Simulation summary

Calculations on MgMn5S3Se3 (space group P3m1) (+1.5% biaxial strain in the (10-10) plane) with MACE-MPA-0 (machine-learned potential) yield a ΔE vs. the undeformed cell of 1.921 meV/atom and an average of the two in-plane principal stresses (tension taken as positive) of 0.847 GPa.

With MACE-MPA-0+D3(BJ) (machine-learned potential), we obtain for HfZrTi2S8 (space group Pm) a Voigt–Reuss–Hill shear modulus of 35.46 GPa, an E_Hill of 92.83 GPa, a Poisson's ratio (Voigt–Reuss–Hill average) of 0.309, an aggregate compressional wave velocity V_P of 5.235 km s⁻¹, a shear sound speed (polycrystalline) of 2.752 km s⁻¹ and a Debye temperature from elastic constants of 347.2 K.

Calculations on AlGa3O6 (space group Cm) (-0.75% biaxial strain in the (001) plane) with DFT (PBEsol) yield a calculated minimum direct band gap of 2.765 eV. As measured, Al0.5Ga1.5O3 (alloy, monoclinic beta, C2/m) has a band gap of 5.15 eV (film, XPS energy loss onset).

Calculations on SbGa5P3As3 (space group P3m1) (at 4.5 GPa) with DFT (PBE) yield an average DOS within approximately ±0.4 eV of the Fermi level of 0.246 states/eV per atom.

Calculations on Ru3Ni5Ge2Si2 (space group P3m1) (+1.6% biaxial strain in the (0001) plane) with MACE-MPA-0 (machine-learned potential) yield an atomic volume of 12 Å3/atom.

With DFT (PBEsol), we obtain for HfTiGeSi3 (space group C2) (-0.5% uniaxial strain along [100]) a maximum distance from Ge to its first-shell neighbors of 3.313 Å and a mean ε_trans of 0.087 %.

Calculations on a sheet of TaMoS4 with DFT (PBEsol) yield an average nearest-neighbor distance of 2.413 Å, a geometric thickness (center to center of the outermost atoms) of 3.111 Å, a lattice constant a of 3.231 Å, a unit-cell parameter b of 5.606 Å and an average Ta-site bond length (6 nearest neighbors) of 2.438 Å.

With PET-OMAD-S (machine-learned potential), we obtain for In5P2AsBi2 (space group Cm) a Voigt–Reuss–Hill shear modulus of 19.86 GPa, an E_Hill of 52.20 GPa, a Poisson's ratio (Voigt–Reuss–Hill average) of 0.314, an aggregate compressional wave velocity V_P of 3.444 km s⁻¹, a shear sound speed (polycrystalline) of 1.793 km s⁻¹ and a Debye temperature from elastic constants of 191.5 K.

Calculations on CaAl2HfO6 (space group Imm2) (at 8 GPa) with DFT (PBE) yield a hole effective mass (harmonic mean over directions) of 1.171 m0.

With GFN1-xTB (tight binding), we obtain for Sn2Si3CGe4 (space group Imm2) (-1% biaxial strain in the (001) plane) an atomic volume of 22 Å3/atom.

With DFT (PBE), we obtain for Al3Sb2As (space group I-4m2) an elastic stiffness c13 of 39.51 GPa, an elastic stiffness c33 of 82.13 GPa and an elastic stiffness c44 of 39.68 GPa.

With DFT (r2SCAN), we obtain for rock-salt TiN (space group Fm-3m) an atomic volume of 10 Å3/atom. As measured, it has a volume of 9.49 Å³/atom (diffraction).

Calculations on HfMoSi4 (space group Cmme) with DFT (PBEsol) (remark: doubtful) yield an average DOS within approximately ±0.4 eV of the Fermi level of 0.298 states/eV per atom.

Calculations on GeCSi6 (space group Cm) with DFT (PBEsol) yield a formation energy per atom of 0.2 eV atom⁻¹.

With DFT (PBE), we obtain for HfSi4C3Ge2 (space group P3m1) an average DOS within approximately ±0.2 eV of the Fermi level of 0.241 states/eV per atom.

Calculations on MgNiF4 (space group Cmmm) with DFT (PBEsol) yield an atomic volume of 11 Å3/atom.

Calculations on MgLiSn (space group F-43m) with PET-OMat-S (machine-learned potential) yield a minimum optical phonon frequency ω_min at the Γ point (imaginary modes negative) of 158.4 1/cm.

Calculations on Si2N2O (space group Cmc21) (-2.4% uniaxial strain along [100]) with DFT (PBEsol) (remark: doubtful) yield a hole effective mass (harmonic mean over directions) of 2.647 m0.

Calculations on Zn4CuGaO6 (space group P2/m) with DFT-LDA (remark: doubtful) yield an average DOS within approximately ±0.4 eV of the Fermi level of 0.099 states/eV per atom.

With DFT (PBEsol), we obtain for CdZnS2 (space group Cm) a shortest S–neighbor distance in the first coordination shell of 2.315 Å and a maximum distance from S to its first-shell neighbors of 2.515 Å.

Calculations on TiS (space group P63/mmc) with DFT (r2SCAN) yield an average DOS within approximately ±0.2 eV of the Fermi level of 0.570 states/eV per atom and a Fermi velocity averaged over the Fermi surface of 2.776 10⁵ m/s.

With r2SCAN+SOC, we obtain for bcc K an atomic volume of 76 Å3/atom. Experimentally, it has a volume of 72.23 Å³/atom (78 K, diffraction).

With PBE+D3(BJ), we obtain for Cu2AsCl (space group P-6m2) (at 4 GPa) a change in cell volume of -7.850 %.

With DFT (PBE), we obtain for Ca3HfCAs2 (space group P-6m2) (remark: doubtful) an average DOS within approximately ±0.2 eV of the Fermi level of 0.329 states/eV per atom.